{"compound": "HfWC2", "space_group": "P4/mmm", "system": "on the lattice of HfTiC2", "method": "DFT-r2SCAN", "DOS near E_F (about ±0.2 eV) [states/eV per atom]": 0.348, "average Fermi velocity [10⁵ m/s]": 7.857}
{"compound": "double perovskite InAgCs₂Br₆", "space_group": "Fm3̄m, #225", "system": "external pressure of 3 GPa", "method": "PBE0", "calculated min. direct gap [eV]": 1.823, "experiment": "InAgCs2Br6 (Fm-3m) at ambient pressure: optical gap = 2.36 eV (powder, diffuse reflectance)"}
{"compound": "MgIrP2", "space_group": "R3m", "method": "SevenNet-l3i5 (machine-learned potential)", "average volume per atom [Å3/atom]": 20.7}
{"compound": "GeSi₅N₈", "space_group": "Pm, #6", "system": "(001) plane strained biaxially by -1.5%", "method": "DFT-PBE", "distance from N to its farthest first-shell neighbor [Å]": 1.838, "strain perpendicular to the (001) plane [%]": 1.078}
{"compound": "TiSnPb₂O₆", "space_group": "Amm2, #38", "method": "DFT-PBEsol", "average electron effective mass [m_0]": 0.35}
{"compound": "CrPtTe4", "space_group": "P2/m", "method": "DFT (LDA)", "remark": "doubtful: it includes the strain energy of another functional's geometry", "enthalpy of formation [eV atom⁻¹]": -0.17}
{"compound": "GeSiCSn", "space_group": "P3m1", "system": "+0.8% biaxial strain in the (0001) plane", "method": "DFT-HSE06", "remark": "doubtful: it includes the strain energy of another functional's geometry", "elastic strain energy [meV/atom]": 4.981}
{"compound": "PdSi", "space_group": "Pm3̄m, #221", "system": "external pressure of 1.5 GPa", "method": "DFT-PBE", "remark": "without LO-TO splitting", "ω_max(Γ) [cm-1]": 149}
{"compound": "GaIn₂ScO₆", "space_group": "R3, #146", "system": "-2.4% strain applied along the [112̄0] axis", "method": "MACE-MPA-0+D3(BJ) (machine-learned potential)", "elastic strain energy [meV/atom]": 4.126, "axial stress under uniaxial loading (tensile positive) [GPa]": -4.542}
{"compound": "CdI2-type HfSe₂", "method": "DFT-HSE06", "calculated min. direct gap [eV]": 2.222, "experiment": "smallest direct gap = 2.02 eV (1T, reflectivity)"}
{"compound": "GaAlP₂", "space_group": "R3m, #160", "method": "PET-OMat-S (machine-learned potential)", "elastic modulus C44 [GPa]": 43.38}
{"compound": "MnTe", "space_group": "Fm3̄m, #225", "system": "alternating spin-up and spin-down (111) planes", "method": "TPSS", "total magnetic moment per atom [μB/atom]": 0.00}
{"compound": "Fe2Pd", "space_group": "P-6m2", "method": "SevenNet-l3i5 (machine-learned potential)", "lowest Γ-point phonon frequency excluding acoustic modes (imaginary reported as negative) [cm-1]": 48.25}
{"compound": "Nb₃Ta₂TiN₆", "space_group": "Cm, #8", "system": "+4.5% [001]/[010] shear strain", "method": "PET-MAD-S 1.6 (machine-learned potential)", "elastic strain energy [meV/atom]": 10.09, "shear stress τ [GPa]": 6.669}
{"compound": "Sb₂Si₂O₇", "space_group": "Fd3̄m, #227", "method": "DFT-PBEsol", "Hill-averaged shear modulus G_H [GPa]": 94.74, "Young's modulus E in the Hill approximation [GPa]": 248.8, "elastic modulus C11 [GPa]": 358.8, "elastic modulus C12 [GPa]": 153.5, "elastic modulus C44 [GPa]": 89.81}
{"compound": "Cd3SeTe2", "space_group": "P-3m1", "method": "MS2", "DOS near E_F (about ±0.2 eV) [states/eV per atom]": 0.324}
{"compound": "MoZrSi₄", "space_group": "Cmme, #67", "method": "optB88-vdW", "enthalpy of formation [eV atom⁻¹]": -0.27}
{"compound": "HgCdSe₂", "space_group": "P3m1, #156", "system": "-1.2% strain applied along the [11̄00] axis", "method": "Stillinger-Weber (force field)", "remark": "without LO-TO splitting", "ω_max(Γ) [cm-1]": 250}
{"compound": "Co₃O₄", "space_group": "Fd3̄m, #227", "system": "(001) plane strained biaxially by -3%", "method": "DFT-PBE", "total magnetic moment per atom [μB/atom]": 0.00}
{"compound": "ZnSnO2", "space_group": "P4mm", "method": "rev-vdW-DF2", "crystal density [g cm⁻³]": 5.195, "mean NN distance [Å]": 2.072, "length of lattice vector a [Å]": 3.882, "unit-cell parameter c [Å]": 4.583, "avg. NN distance at the Zn site (4 neighbors) [Å]": 2.017}
{"compound": "ScLi", "space_group": "P4mm, #99", "method": "DFT-PBE", "calculated band gap E_g [eV]": 0.00}
{"compound": "Ti3VO8", "space_group": "Immm", "system": "+1% uniaxial strain along [010]", "method": "WC", "total magnetic moment per atom [μB/atom]": 0.08}
{"compound": "VF2", "space_group": "P42/mnm", "method": "DFT-PBEsol", "total magnetic moment per atom [μB/atom]": 1.00}
{"compound": "PbCdSc₄", "space_group": "P6̄m2, #187", "method": "DFT-PBEsol", "enthalpy of formation [eV atom⁻¹]": -0.32}
{"compound": "CoAgCaAs₂", "space_group": "I4̄m2, #119", "method": "DFT-PBE", "DOS near E_F (about ±0.4 eV) [states/eV per atom]": 0.685, "largest local magnetic moment (spin contribution) [μ_B]": 1.258}
{"compound": "NbFePb₂O₆", "space_group": "P4/mmm, #123", "system": "(001) plane strained biaxially by -1.6%", "method": "DFT-r2SCAN", "length of lattice vector a [Å]": 3.923, "unit-cell parameter c [Å]": 8.208, "crystal density [g cm⁻³]": 8.666, "mean NN distance [Å]": 2.106, "minimum first-shell coordination distance d_min of Fe [Å]": 1.961, "distance from Fe to its farthest first-shell neighbor [Å]": 2.112, "experiment": "unstrained PbNb0.5Fe0.5O3 (alloy, rhombohedral perovskite, R3m): density = 8.47 g/cm³ (ceramic, 298 K, X-ray density, X-ray diffraction)"}
{"compound": "Ni₃Co", "space_group": "I4/mmm, #139", "system": "+3% [001] uniaxial strain, lateral dimensions fixed", "method": "DFT-PBEsol", "total magnetic moment per atom [μB/atom]": 0.90, "experiment": "unstrained Co0.25Ni0.75 (alloy, Fm-3m): saturation moment per atom = 0.89 μB"}
{"compound": "PbZrBa₂O₆", "space_group": "Fm3̄m, #225", "system": "(001) plane strained biaxially by -2%", "method": "DFT-PBE", "remark": "doubtful", "hole effective mass m_h* harmonically averaged over directions [m_0]": 1.270}
{"compound": "Cd₂AsCl", "space_group": "R3̄m, #166", "system": "external pressure of 6 GPa", "method": "DFT-r2SCAN", "DOS near E_F (about ±0.2 eV) [states/eV per atom]": 0.175, "average Fermi velocity [10⁵ m/s]": 5.747}
{"compound": "Bi₂La", "space_group": "Cmce, #64", "system": "in the unit cell of YBi₂", "method": "PW91", "DOS near E_F (about ±0.4 eV) [states/eV per atom]": 0.439}
{"compound": "TiAl3-type Pt₃V", "method": "PW91", "total magnetic moment per atom [μB/atom]": 0.14, "experiment": "saturation moment per atom = 0.025 μB (4.2 K, high-field magnetization to 150 kOe)"}
{"compound": "CdPbSeTe", "space_group": "R3m, #160", "system": "in the unit cell of PbHgSeTe", "method": "HSE06@PBE", "calculated band gap E_g [eV]": 1.34}